{"formula": "TlF", "sg": "P6_3/mmc, No. 194", "experimental value": "TlF (α): formation enthalpy = -77.8 kcal/mol (298 K)", "xc": "r2SCANh", "formation energy [eV per atom]": -1.82}
{"formula": "Ni2Al2Si", "sg": "P-3m1", "xc": "r2SCAN", "formation energy [eV per atom]": -0.55}
{"formula": "AgAsSe2", "sg": "Pbam", "experimental value": "AgAsSe2 (phase not stated): formation enthalpy = -54.4 kJ/mol (298 K, EMF)", "xc": "r2SCAN", "formation energy [eV per atom]": -0.08}
{"formula": "ScInN2", "sg": "Pna21", "xc": "r2SCAN", "formation energy [eV per atom]": -0.99}
{"formula": "CrMoN2", "sg": "R3m, No. 160", "xc": "r2SCAN", "formation energy [eV per atom]": -0.63}
{"formula": "Zn7N4I2", "sg": "F-43m", "xc": "PBE", "formation energy [eV per atom]": 0.03}
{"formula": "ordered Ba0.5Sr0.5O2", "sg": "P4/mmm, No. 123", "xc": "HSE06", "formation energy [eV per atom]": -1.88}
{"formula": "Ta16PdSe2", "sg": "I4/mmm", "case": "no spin", "xc": "r2SCAN+rVV10", "formation energy [eV per atom]": -0.20}
{"formula": "Gd2NiPt", "sg": "Amm2, No. 38", "xc": "r2SCAN", "formation energy [eV per atom]": -0.80}
{"formula": "Heusler ScPt2Sn", "xc": "r2SCAN", "formation energy [eV per atom]": -0.93}
{"formula": "CsNb3Te3", "sg": "P2_1/m, No. 11", "case": "spin-unpolarized", "xc": "r2SCAN+rVV10", "formation energy [eV per atom]": -0.71}
{"formula": "HfNbSe4", "sg": "R3m, No. 160", "xc": "r2SCAN+rVV10", "formation energy [eV per atom]": -1.24}
{"formula": "Ag2GeTe3", "sg": "Cmc2_1, No. 36", "xc": "r2SCAN+rVV10", "formation energy [eV per atom]": -0.05}
{"formula": "CoGeO3", "sg": "R3c, No. 161", "xc": "r2SCAN+U", "formation energy [eV per atom]": -1.61}
{"formula": "V2F7", "sg": "Imma, No. 74", "xc": "r2SCAN+rVV10", "formation energy [eV per atom]": -3.19}
{"formula": "ZrTaN2", "sg": "Pnma, No. 62", "xc": "r2SCAN", "formation energy [eV per atom]": -1.57}
{"formula": "UCo2B2", "sg": "I4/mmm", "case": "no spin", "xc": "r2SCAN", "formation energy [eV per atom]": -0.33}
{"formula": "Ni4MnO5", "sg": "I4/m, No. 87", "xc": "r2SCAN+U", "formation energy [eV per atom]": -1.37}
{"formula": "Rb2ScAlF8", "sg": "I4/mmm", "xc": "r2SCAN+rVV10", "formation energy [eV per atom]": -3.79}
{"formula": "KBaNbO4", "sg": "C2/m, No. 12", "xc": "r2SCAN", "formation energy [eV per atom]": -2.86}
{"formula": "rock-salt CsCl", "sg": "Fm-3m", "experimental value": "CsCl (Pm-3m): formation enthalpy = -443.1 kJ/mol (298.15 K, evaluated thermochemical data)", "xc": "r2SCAN", "formation energy [eV per atom]": -2.24}
{"formula": "Cr2MoTe6", "sg": "P3m1", "xc": "r2SCAN", "formation energy [eV per atom]": -0.32}
{"formula": "ordered Cs2CdTe0.5Se1.5", "sg": "Cm, No. 8", "xc": "r2SCAN+rVV10", "formation energy [eV per atom]": -1.19}
{"formula": "Li2ZrN2", "sg": "P-3m1", "xc": "PBE", "formation energy [eV per atom]": -1.14}
{"formula": "CsTiCl4", "sg": "Cmcm, No. 63", "xc": "r2SCAN+U+rVV10", "formation energy [eV per atom]": -2.03}
{"formula": "Heusler LiNi2Sn", "xc": "r2SCAN", "formation energy [eV per atom]": -0.22}
{"formula": "RbTbS2", "sg": "I4/mcm, No. 140", "xc": "r2SCAN+rVV10", "formation energy [eV per atom]": -1.90}
{"formula": "TlMnO(OH)3", "sg": "P-1, No. 2", "xc": "r2SCAN+U+rVV10", "formation energy [eV per atom]": -1.29}
{"formula": "PaF5", "sg": "P4/nbm, No. 125", "xc": "r2SCAN+rVV10", "formation energy [eV per atom]": -4.00}
{"formula": "CaMnCl4", "sg": "I4_1/a, No. 88", "xc": "r2SCAN+U+rVV10", "formation energy [eV per atom]": -2.15}
{"formula": "B19 MoRh", "sg": "Pmma, No. 51", "xc": "r2SCAN", "formation energy [eV per atom]": -0.19}
{"formula": "PrMgAl", "sg": "P-62m", "xc": "PBE", "formation energy [eV per atom]": -0.31}